First-principles data

Within DFT-PBE, an isolated sheet of MoReS4 (at the lattice parameters of MoReSe4) is found to have a workfunction of 4.41 eV.
SbO2 (antimony(III,V) oxide) (space group Fm-3m) was studied in DFT-PBEsol, where its elastic stiffness c44 equals 36.72 GPa, its Poisson's ratio (Voigt–Reuss–Hill average) equals 0.349, its longitudinal wave speed c_L in a polycrystal equals 5.990 km s⁻¹, its polycrystalline transverse sound velocity equals 2.887 km s⁻¹ and its Θ_D (elastic) equals 422.4 K.
Within MACE-MPA-0 (machine-learned potential), CdCoF4 (space group P4/mmm) is found to have an average volume per atom of 12.3 Å3/atom.
ReTe2 (space group P63/mmc) was studied in rev-vdW-DF2, where its N(E) within ~0.2 eV of E_F equals 0.902 states/eV per atom.
Within SevenNet-l3i5 (machine-learned potential), HfVN2 (space group P-6m2) is found to have an elastic stiffness c44 of 102.2 GPa, a Poisson's ratio (Voigt–Reuss–Hill average) of 0.311, a longitudinal wave speed c_L in a polycrystal of 6.479 km s⁻¹, a polycrystalline transverse sound velocity of 3.390 km s⁻¹ and a Θ_D (elastic) of 519.0 K.
Within LAK, LaNbO4 (lanthanum orthoniobate) (space group Cmmm) (remark: doubtful: it includes the strain energy of another functional's geometry) is found to have an E_form of -3.18 eV per atom.
Within DFT-PBEsol, Rh2CoPtAl4 (space group Cmmm) is found to have an E_form of -0.93 eV per atom.
When NaCrS2 (O3-type layered, rhombohedral, R-3m) is measured, the ordered moment is 3 μB (for Cr, quoted experimental value). NaCrS2 (space group P-3m1) was studied in DFT-r2SCAN, where its highest spin magnetic moment among all atomic sites equals 2.866 Bohr magnetons.